Compound & Space group & Case & Method & Remark & Result & measured \\
\hline
PtHfSe2Te2 & P2/m & - & PBE+D3(BJ) & - & density of states within about 0.2 eV of the Fermi level 0.292 states/eV per atom; shear modulus (Hill average) 14.88 GPa; Young's modulus (Hill average) 38.20 GPa; Poisson's ratio (Hill average) 0.284 & - \\
LaIrGe3 & I4mm & - & r2SCAN+rVV10 & - & density of states within about 0.2 eV of the Fermi level 0.287 states/eV per atom & - \\
MnSrSO2 & P4/mmm & - & PBE & not the ground state & density of states within about 0.2 eV of the Fermi level 0.536 states/eV per atom; spin polarisation near the Fermi level 50.38 %; largest spin moment on one atom 3.004 μB & - \\
TiNbSr2O6 & P4/mmm & - & PBE+U & - & density of states within about 0.2 eV of the Fermi level 0.181 states/eV per atom & - \\
L12-ordered Fe3Pt & - & - & LDA (VWN) & - & density of states within about 0.2 eV of the Fermi level 1.214 states/eV per atom; mean Fermi velocity 3.040 10⁵ m/s; spin polarisation near the Fermi level -44.73 %; largest spin moment on one atom 2.655 μB & ordered moment 2.7 μB (for Fe) \\
ZrWS2 & Pmm2 & -2% uniaxial strain along [010] & RPBE & - & density of states within about 0.2 eV of the Fermi level 0.519 states/eV per atom; mean Fermi velocity 4.686 10⁵ m/s & - \\
AlHgEu2 & Fm-3m & - & r2SCAN & doubtful & density of states within about 0.2 eV of the Fermi level 1.476 states/eV per atom; spin polarisation near the Fermi level 56.84 % & - \\
GaCBr & P-3m1 & - & LDA & - & density of states within about 0.2 eV of the Fermi level 0.140 states/eV per atom & - \\
Nb2TaTiN4 & P3m1 & - & r2SCAN & - & density of states within about 0.2 eV of the Fermi level 0.266 states/eV per atom & - \\
MnNiGeSn & F-43m & - & AM05 & - & density of states within about 0.2 eV of the Fermi level 0.962 states/eV per atom; mean Fermi velocity 3.368 10⁵ m/s; spin polarisation near the Fermi level -28.94 %; largest spin moment on one atom 3.504 μB & - \\
TaHfSe4 & - & 2D slab & WC & - & density of states within about 0.2 eV of the Fermi level 0.363 states/eV per atom & - \\
WNb & Cmmm & uniaxially strained by +1.5% along [010] & PBEsol & - & density of states within about 0.2 eV of the Fermi level 0.615 states/eV per atom; mean Fermi velocity 7.645 10⁵ m/s; energy relative to the unstrained cell 2.041 meV/atom; uniaxial stress, positive in tension 2.700 GPa & - \\
TiNbO4 & Cmmm & - & r2SCAN & - & density of states within about 0.2 eV of the Fermi level 0.557 states/eV per atom; energy relative to the P-421m structure 3.68 meV/atom & - \\
AgNbZrLi & Pmm2 & +2% (100) biaxial strain & r2SCAN & - & density of states within about 0.2 eV of the Fermi level 0.897 states/eV per atom; mean in-plane stress, positive in tension 2.557 GPa & - \\
TaSi2 & Fm-3m & - & PBE & doubtful & density of states within about 0.2 eV of the Fermi level 0.792 states/eV per atom; mean Fermi velocity 5.411 10⁵ m/s & - \\
AgNiAsCl & R3m & - & PBEsol & - & density of states within about 0.2 eV of the Fermi level 0.654 states/eV per atom; mean Fermi velocity 2.870 10⁵ m/s & - \\
LaPbPI2 & P-6m2 & - & LDA & - & density of states within about 0.2 eV of the Fermi level 0.257 states/eV per atom & - \\
CoHfB & P-62m & - & PBEsol & - & density of states within about 0.2 eV of the Fermi level 0.354 states/eV per atom & - \\
Mo5As4 & I4/m & sheared by +2.25% between the [100] and [001] axes & PBEsol & - & density of states within about 0.2 eV of the Fermi level 0.469 states/eV per atom; energy relative to the unstrained cell 2.776 meV/atom; shear stress 2.385 GPa & - \\
ZrSi & F-43m & at 12 GPa & WC & doubtful: the average over energy may be far from the value at the Fermi level itself, and can even change the other way & density of states within about 0.2 eV of the Fermi level 0.665 states/eV per atom & - \\
LaPd2Ge2 & I4/mmm & - & LDA & - & density of states within about 0.2 eV of the Fermi level 0.576 states/eV per atom & - \\
Cu3AsSe2S2 & Cmm2 & - & PBEsol & - & density of states within about 0.2 eV of the Fermi level 0.261 states/eV per atom & - \\
CuGe2TiO5 & P3m1 & - & rev-vdW-DF2 & doubtful & density of states within about 0.2 eV of the Fermi level 0.295 states/eV per atom & - \\
Ti3MoSi3Ge & Pm & +2% biaxial strain in the (001) plane & PBEsol & - & density of states within about 0.2 eV of the Fermi level 0.608 states/eV per atom; energy relative to the unstrained cell 5.962 meV/atom; mean in-plane stress, positive in tension 3.552 GPa & - \\
Mg4BaSi3 & P4/mmm & - & PBEsol & - & density of states within about 0.2 eV of the Fermi level 0.175 states/eV per atom & - \\
NbCoCu & Imma & -0.8% biaxial strain in the (001) plane & LDA & - & density of states within about 0.2 eV of the Fermi level 1.287 states/eV per atom; largest spin moment on one atom 0.000 μB & - \\
PdFe & Pm-3m & on the lattice of CoFe & r2SCAN & - & density of states within about 0.2 eV of the Fermi level 0.910 states/eV per atom; spin polarisation near the Fermi level -84.64 %; largest spin moment on one atom 3.105 μB & unstrained PdFe (CuAu type, P4/mmm): ordered moment 2.9 μB (for Fe, ordered state) \\
WTaS2Se2 & P3m1 & -1.5% (0001) biaxial strain & rSCAN & - & density of states within about 0.2 eV of the Fermi level 0.409 states/eV per atom & - \\
Ni2STe & R3m & - & LDA & - & density of states within about 0.2 eV of the Fermi level 0.577 states/eV per atom; mean Fermi velocity 5.077 10⁵ m/s & - \\
VHfSe4 & P2/m & +1.5% (100) biaxial strain & PBEsol & doubtful: the average over energy may be far from the value at the Fermi level itself, and can even change the other way & density of states within about 0.2 eV of the Fermi level 0.487 states/eV per atom; spin polarisation near the Fermi level 75.72 % & - \\
CuInO & Cmme & at a pressure of 10 GPa & PBEsol & - & density of states within about 0.2 eV of the Fermi level 0.166 states/eV per atom & - \\
Ag2In & Cm & -2.4% biaxial strain in the (001) plane & LAK & - & density of states within about 0.2 eV of the Fermi level 0.265 states/eV per atom & - \\